DFT results

Formula & Symmetry & Method & Calculated band gap [eV] & measured \\
\hline
RbLiNpCl6 & P-31c & r2SCAN+U & 2.49 & - \\
TaCrLi4O6 & C2 & hybrid DFT (HSE06) & 4.85 & - \\
Sc8FeCu2 & C2/m & DFT (r2SCAN) & 0.00 & - \\
NiScO4B & Pmc21 & hybrid DFT (HSE06) & 4.63 & - \\
RaMg2As2 & P-3m1 & r2SCAN+rVV10 & 1.44 & - \\
C8H40N4O16P4 & P21/c & hybrid DFT (HSE06) & 7.81 & - \\
Mo2SbS2 & P21/m & hybrid DFT (HSE06) & 0.00 & - \\
Tl3CsTe2 & Immm & r2SCAN+rVV10 & 0.56 & - \\
Pd2Rh2Sr3As4 & P-3m1 & hybrid DFT (HSE06) & 0.00 & - \\
V2WRu5 & Pbam & DFT (r2SCAN) & 0.00 & - \\
CaK4F6 & R-3c & hybrid DFT (HSE06) & 8.39 & - \\
C4H12Cl9NW3 & P-3m1 & r2SCAN+rVV10 & 0.70 & - \\
InIrZr & P-62m & DFT (r2SCAN) & 0.00 & - \\
ThTl4Te4 & C2/m & hybrid DFT (HSE06) & 1.58 & - \\
Ag2GeS3 & Imm2 & hybrid DFT (HSE06) & 0.80 & Ag2GeS3 (Cmc21): band gap = 2.04 eV (powder, UV-vis diffuse reflectance) \\
Y2Ge2O7 (yttrium pyrogermanate) & P-1 & hybrid DFT (HSE06) & 5.40 & - \\
BeZnSe2 & Pmn21 & hybrid DFT (HSE06) & 3.43 & - \\
MnCoMg14O16 & P4/mmm & hybrid DFT (HSE06) & 3.61 & - \\
K3Rb3Se4S2 & P-62m & hybrid DFT (HSE06) & 1.87 & - \\
InZn3Sb3 & R-3 & hybrid DFT (HSE06) & 0.00 & - \\
CaRbSbBr6 & P312 & hybrid DFT (HSE06) & 3.73 & - \\
VCu2S4 & P-42m & hybrid DFT (HSE06) & 0.00 & - \\
In2Au13 & P-1 & DFT (r2SCAN) & 0.00 & - \\
Ru2Ba5O10 & C2221 & hybrid DFT (HSE06) & 2.58 & - \\